First-principles data

Ag-Cu-In compound Ag3CuIn8 (C222, #21), (001) in-plane biaxial strain of -3% / PET-MAD-S 1.6 (machine-learned potential) / volume: 21.2 Å³/atom
strontium aluminum hafnium oxide (SrAl2HfO6) (Imm2, #44), (001) in-plane biaxial strain of -0.8% / MACE-MPA-0 (machine-learned potential) / volume: 10.5 Å³/atom
CuVTeSe (Pmm2, #25) / MACE-MPA-0 (machine-learned potential) (remark: doubtful: it relaxed to a cell whose proportions differ from the given one's by over 8%) / volume: 25.2 Å³/atom
Pb2WTeO8 (I-4, #82) / SevenNet-0 (machine-learned potential) / volume: 15.8 Å³/atom
sodium lithium niobium oxide (NaLiNb2O6) (R3, #146) / MACE-MPA-0 (machine-learned potential) / volume: 12.0 Å³/atom
WReSe2Te2 (P3m1, #156) / rev-vdW-DF2 / volume: 23.1 Å³/atom
monoclinic Rb2MoO4, under uniaxial strain of +2.25% in the [100] direction / PET-OMAD-S (machine-learned potential) / volume: 20.2 Å³/atom [lab value: unstrained Rb2MoO4 (C2/m): volume 20.24 Å³/atom (diffraction)]
gallium aluminum nitride (GaAl3N4) (P-43m, #215), (001) in-plane biaxial strain of +0.8% / PET-OMat-S (machine-learned potential) / volume: 11.0 Å³/atom